L21 Ru2NbAl: theory against experiment

Volume
- calculated, MS0: 14.49 Å³/atom
- calculated, DFT-LDA: 14.09 Å³/atom
- calculated, r2SCAN+SOC: 14.57 Å³/atom
- calculated, r²SCAN: 14.57 Å³/atom
- calculated, BLYP: 15.34 Å³/atom
- calculated, r2SCAN+D3(BJ): 14.39 Å³/atom
- calculated, HSE: 14.36 Å³/atom
- calculated, optB88-vdW: 14.93 Å³/atom
- calculated, GGA-PBE: 14.78 Å³/atom
- calculated, optB86b-vdW: 14.57 Å³/atom
- calculated, r2SCAN+rVV10: 14.5 Å³/atom
- calculated, GGA-PBEsol: 14.35 Å³/atom
- calculated, SevenNet-l3i5 (machine-learned potential): 14.95 Å³/atom
- calculated, PW91: 14.78 Å³/atom
- expt.: 14.43 Å³/atom (diffraction)

Lattice constant a
- calculated, r²SCAN: 6.155 Å
- calculated, GGA-PBE: 6.182 Å
- calculated, GGA-PBEsol: 6.123 Å
- calculated, DFT-LDA: 6.091 Å
- expt.: 6.135 Å (diffraction)
- expt.: 6.15 Å (295 K, powder X-ray diffraction)